Task: estimate the HSEsol result for Ti (space group P6/mmm) (+1.5% uniaxial strain along [0001]).
Answer: volume 16.6 Å³/atom
Measurements on unstrained Ti (P63/mmc) find a volume of 17.66 Å³/atom (diffraction).

Q: What does DFT-r2SCAN give for ScBa2SbO6 (space group Fm-3m)?
A: The volume is 13.9 Å³/atom.

Task: estimate the r2SCAN+D4 result for LuLaCdSiO6 (space group R3).
Answer: volume 11.8 Å³/atom

Task: estimate the rVV10 result for NbPtS3Se (space group Pm).
Answer: volume 20.3 Å³/atom

Q: What does DFT-PBEsol give for Sn2Ge3C (space group Imm2)?
A: The volume is 21.9 Å³/atom.

Task: estimate the DFT (LDA) result for Sc3AsS2Se4 (space group Cm).
Answer: volume 21.3 Å³/atom

Q: What does PET-OMAD-S (machine-learned potential) give for HfGe3O8 (space group Cmmm)?
A: The volume is 10.2 Å³/atom.

Task: estimate the DFT-r2SCAN result for HgCd2MgS4 (space group P3m1).
Answer: volume 24.9 Å³/atom

Task: estimate the DFT-PBEsol result for Ba2MgF6 (space group I4/mmm).
Answer: volume 14.6 Å³/atom

Task: estimate the PET-OMAD-S (machine-learned potential) result for Ti3CN2 (space group I4/mmm).
Answer: volume 9.5 Å³/atom

Q: What does rev-vdW-DF2 give for GaIn3P2Sb2 (space group R3m) (+1.2% biaxial strain in the (0001) plane)?
A: The volume is 30.2 Å³/atom.

Q: What does AM05 give for K2CdGeS4 (space group I-4)?
A: The volume is 27.5 Å³/atom.

Q: What does HISS give for In2PSb (space group R3m)?
A: The volume is 29.5 Å³/atom.

Q: What does DFT-PBEsol give for InV2Nb (space group P4/mmm)?
A: The volume is 16.1 Å³/atom.

Task: estimate the DFT-r2SCAN result for Pb3Mg2S3Se2 (space group R-3m).
Answer: volume 24.1 Å³/atom

Task: estimate the DFT-HSE06 result for K3LuBrCl5 (space group P1).
Answer: volume 33.5 Å³/atom

Task: estimate the PET-MAD-S 1.6 (machine-learned potential) result for ZnScAsO (space group P4/nmm).
Answer: volume 15.6 Å³/atom

Task: estimate the DFT-PBEsol result for AlInPAs (space group Pmm2).
Answer: volume 24.0 Å³/atom

Task: estimate the DFT-PBEsol result for germanium dioxide (space group P2_1/c).
Answer: volume 15.2 Å³/atom
Experimentally, GeO2 (P42/mnm) has a volume of 9.26 Å³/atom (diffraction).

Task: estimate the DFT-r2SCAN result for Cd3MgSeTe3 (space group Pmm2) (+2% uniaxial strain along [010]).
Answer: volume 33.2 Å³/atom

Q: What does DFT-PBEsol give for CsInW2O8 (space group P-3m1) (-1% biaxial strain in the (10-10) plane)?
A: The volume is 20.0 Å³/atom.

Q: What does DFT-HSE06 give for CoSnGe (space group F-43m)?
A: The volume is 16.7 Å³/atom.

Task: estimate the DFT (LDA) result for LiZnP (space group F-43m) (at 12 GPa).
Answer: volume 12.9 Å³/atom
In experiments on LiZnP (F-43m) at ambient pressure, the volume is 16.08 Å³/atom (diffraction).

Q: What does DFT-HSE06 give for RuLaNAs (space group P4/nmm)?
A: The volume is 17.1 Å³/atom.

Task: estimate the SG4 result for CuInGe2O6 (space group R3).
Answer: volume 10.2 Å³/atom

Q: What does DFT (LDA) give for GeSi3 (space group P-6m2)?
A: The volume is 20.3 Å³/atom.

Q: What does DFT-PBEsol give for Zr2TiOs3 (space group P-3m1)?
A: The volume is 16.2 Å³/atom.

Q: What does DFT-PBEsol give for rutile niobium dioxide?
A: The volume is 11.7 Å³/atom.
As measured, NbO2 (I41/a) has a volume of 11.68 Å³/atom (diffraction).

Task: estimate the DFT-PBEsol result for B5P2As2Sb (space group R3m).
Answer: volume 13.6 Å³/atom

Task: estimate the DFT (LDA) result for full-Heusler AlFe2Ta (at 16 GPa).
Answer: volume 11.5 Å³/atom

Task: estimate the PET-OMAD-S+D3(BJ) (machine-learned potential) result for TiSi2C3 (space group P3m1) (at 5 GPa).
Answer: volume 10.7 Å³/atom

Q: What does SOGGA give for AlCa3O (space group Pm-3m) (-0.5% uniaxial strain along [110]) (remark: doubtful: the k-mesh, or the interpolation on it, may be too coarse)?
A: The volume is 21.9 Å³/atom.